First-principles data

According to r2SCAN, Cu2HfK2Te4 (#21) has a density of 5.39 g/cm^3, an energy relative to competing phases of -2 meV per atom and a cohesive energy per atom of 3.62 eV/atom. According to r2SCAN+rVV10, the (10-10) surface of InRh12Sb10Se13 (P3) has a surface energy per unit area of 1.44 J/m². At the r2SCAN level, AgBaO2 (#62) shows a K0 of 76 GPa. At the r2SCAN level, BaPd2Y (#59) shows a magnetic moment per atom of 0.00 μB/atom. According to r2SCAN, a (101) slab of germanium disulfide (GeS2) (#43) has a surface energy per unit area of 0.19 J/m². According to r2SCAN, ordered Sr0.5Ca0.5O2 (#123) has a density of 4.08 g/cm^3, an energy relative to competing phases of 73 meV per atom and a cohesive energy per atom of 4.57 eV/atom. In the lab, KNb3O8 (Cmcm) shows a volume of 14.91 Å³/atom (diffraction). According to HSE06, potassium triniobate (KNb3O8) (#11) has a volume per atom of 15.1 Å³ per atom. Measurements on HfS2 (P-3m1) find a band gap of 2.0 eV (indirect). At the HSE06 level, hafnium disulfide (HfS2) (#164) shows a calculated minimum direct energy gap of 2.87 eV and a calculated E_gap with SO coupling of 2.00 eV. At the vdW-DF3-opt2 level, Ga3Mo2S7 (#174) shows a formation energy of -0.81 eV/atom. According to r2SCAN+rVV10, the B2Ir3La(11-22) surface (#191) has a workfunction of 3.68 eV. At the r2SCAN level, Heusler AlRu2Ti (#225) shows a density of 8.30 g/cm^3, an energy relative to competing phases of -3 meV per atom, a cohesive energy per atom of 6.05 eV/atom and a density of states at the Fermi level of 0.88 per eV per atom. At the G0W0 from r2SCAN (with r2SCAN's spin-orbit coupling added) level, BeTe2Zn (#122) shows a calculated direct bandgap Eg,dir (G0W0 with SOC) of 2.94 eV and a calculated direct QP gap minus fundamental QP gap (G_0W_0, SOC included) of 0.06 eV.